Calculated properties

rVV10 gives a nanosheet of lead iodide (PbI$_{2}$) (space group P3m1) (number of layers: 3) a calculated band gap of 2.2 eV. In the lab, PbI2 (R-3m) shows a band gap of 2.8 eV (film, 2 layers, scanning tunnelling spectroscopy). PBEsol predicts that a neutral antimony vacancy in InBa$_{3}$Sb$_{2}$O$_{9}$ (space group P-3m1) (45-atom supercell, elemental reference states) has a defect formation energy of 5.8 eV. LDA gives a nanosheet of tungsten molybdenum vanadium selenide (WMoVSe$_{6}$) (space group Cm) (number of layers: 2) a calculated band gap of 0.0 eV. HSE06 predicts that a neutral phosphorus vacancy (site 4 of 6) in gallium aluminum phosphide (Ga$_{7}$AlP$_{8}$) (space group Pm) (32-atom supercell, elemental reference states) (remark: doubtful: it includes the strain energy of another functional's geometry) has a defect formation energy of 4.1 eV. BEEF-vdW gives molybdenum manganese silicide (MoMn$_{2}$Si) (space group C2/m) a density of states within about 0.4 eV of the Fermi level of 0.640 states/eV per atom. r2SCAN gives Cr$_{2}$CoNi$_{5}$ intermetallic (space group I4/mmm) (remark: doubtful) a volume of 11 Å³/atom. r2SCAN predicts that a neutral selenium-on-zirconium antisite in zirconium titanium indium selenide (Zr$_{3}$TiIn$_{3}$Se$_{8}$) (space group R-3m) (30-atom supercell, elemental reference states) (remark: doubtful: it includes the strain energy of another functional's geometry) has a defect formation energy of 3.5 eV. revPBE0 gives an antimony dopant on a vanadium site in vanadium molybdenum oxide (VMoO$_{5}$) (space group P4/n) (1 of 4 replaced) a calculated gap between filled and empty levels of 1.846 eV, a net spin moment of the cell of 2 μB and a largest spin moment on one atom of 0.758 μB. TPSS predicts that a neutral tantalum-on-aluminum antisite (site 2 of 2) in aluminum tantalum niobium oxide (Al$_{2}$TaNbO$_{8}$) (space group C2) (24-atom supercell, elemental reference states) (remark: doubtful: it includes the strain energy of another functional's geometry) has a defect formation energy of 3.5 eV. HSE06 gives the (110) surface plane of iridium germanide (IrGe) (space group Pnma) (t$_{film}$ = 4.5 Å) a density of states within about 0.2 eV of the Fermi level of 0.568 states/eV per atom. ωB97X gives a gallium dopant on a magnesium site in magnesium titanium oxide (Mg$_{6}$TiO$_{8}$) (space group Fm-3m) (dopant: Ga, 4.17%) (remark: doubtful) a calculated widest gap near the Fermi level of 5.444 eV and a calculated gap between filled and empty levels of 5.444 eV. LDA predicts that a neutral indium-on-nickel antisite (site 1 of 2) in nickel indium antimonide (Ni$_{6}$InSb) (space group P-6m2) (24-atom supercell, elemental reference states) (remark: doubtful: it includes the strain energy of another functional's geometry) has a defect formation energy of 0.7 eV. HSE06 gives the (100) surface plane of lutetium thallium fluoride (Lu$_{2}$TlF$_{7}$) (space group Cmmm) (t$_{film}$ = 10.3 Å) an electron affinity of 2.1 eV. PBEsol predicts that the (010) surface plane of Ba$_{2}$ZnSn intermetallic (space group P2$_{1}$/m) (t$_{film}$ = 9.6 Å) has a work function of 2.6 eV. r2SCAN gives Br substituting for Se in a sheet of WMoS3Se (1 in 6) a lattice constant a of 3.225 Å, a lattice constant b of 5.585 Å, a height between the outermost atoms of 3.370 Å, a mean distance from the doped site to its 3 nearest neighbours of 2.630 Å and a change in area per atom of 0.650 %. WC gives Ru2FeAl (space group P4/mmm) a density of states within about 0.4 eV of the Fermi level of 0.707 states/eV per atom, a spin polarisation near the Fermi level of -1.36 % and a largest spin moment on one atom of 2.464 μB. HSE06 gives a neutral magnesium vacancy (next to 4 In and 4 Mg) in Ca$_{3}$Mg$_{3}$In$_{8}$ intermetallic (space group C2/m) (28-atom supercell, elemental reference states) (remark: doubtful: it includes the strain energy of another functional's geometry) a defect formation energy of 0.7 eV. BEEF-vdW predicts that a lead dopant on an indium site (site 2 of 2) in scandium indium nitride (Sc$_{9}$In$_{3}$N$_{2}$) (space group P-3m1) (1 of 6 replaced) has a substitution energy of 0.3 eV. HSE06 gives a neutral sulfur-on-selenium antisite in a sheet of Hf$_{3}$S$_{3}$Se$_{2}$Te (36-atom simulation cell) (remark: doubtful) an electron affinity of 4.7 eV. r2SCAN predicts that a tantalum dopant on a scandium site in full-Heusler SnPd$_{2}$Sc (1 of 8 replaced) has a density of states within about 0.4 eV of the Fermi level of 0.430 states/eV per atom. PET-OMat-S (machine-learned potential) gives a potassium dopant on a cesium site in cesium rhenium fluoride (CsReF$_{8}$) (space group P4/nmm) (1 of 4 replaced) a substitution energy of 0.3 eV. HSE06 gives the neutral Y self-interstitial in Mn4Si2Y (space group Cmmm, No. 65) (supercell size: 28 atoms) a density of states within about 0.4 eV of the Fermi level of 0.384 states/eV per atom. r2SCAN gives a neutral germanium-on-gallium antisite in yttrium ruthenium gallium germanide (Y$_{3}$RuGa$_{3}$Ge$_{2}$) (space group P31m) (27-atom simulation cell) a mean outward shift of the defect site's first shell of neighbours of 0.010 Å and a largest shift of a host atom of 0.062 Å. r2SCAN predicts that a neutral zirconium vacancy (site 1 of 2) in lanthanum zirconium oxide (La$_{4}$Zr$_{3}$O$_{12}$) (space group R-3) (38-atom supercell, elemental reference states) has a defect formation energy of 17.2 eV. r2SCAN predicts that a neutral copper vacancy (next to 4 Cu and 4 Pt) in Ba$_{2}$Pt$_{5}$Cu$_{5}$ intermetallic (space group Pmmm) (24-atom simulation cell) has a density of states within about 0.4 eV of the Fermi level of 0.406 states/eV per atom. MS1 gives an yttrium dopant on a titanium site in geikielite (TiMgO$_{3}$) (1 of 8 replaced) a net spin moment of the cell of 1 μB and a largest spin moment on one atom of 0.112 μB. r2SCAN gives the (100) surface plane of Au$_{4}$Cu intermetallic (space group I4/m) (t$_{film}$ = 9.6 Å) a work function of 4.9 eV. LDA predicts that GeS (space group P3m1) has a calculated band gap of 0.0 eV. Measurements on GeS (orthorhombic layered, Pnma) find a band gap of 1.69 eV (80 K, optical absorption). WC gives a neutral lanthanum vacancy in lanthanum zirconium tantalum nitride (LaZrTaN$_{3}$) (space group P2$_{1}$/m) (24-atom supercell, elemental reference states) (remark: doubtful: it includes the strain energy of another functional's geometry) a defect formation energy of 4.3 eV. mBEEF gives an iron dopant on a germanium site in ilmenite-type ZnGeO$_{3}$ (space group R-3) (1 of 8 replaced) a calculated gap between filled and empty levels of 1.011 eV. r2SCAN gives MoCuO$_{4}$-III (remark: not the ground state) a largest spin moment on one atom of 0.686 μB. r²SCAN+D3(BJ) predicts that ZrClBr2 (space group Cmcm) has an energy of formation of -1.9 eV/atom.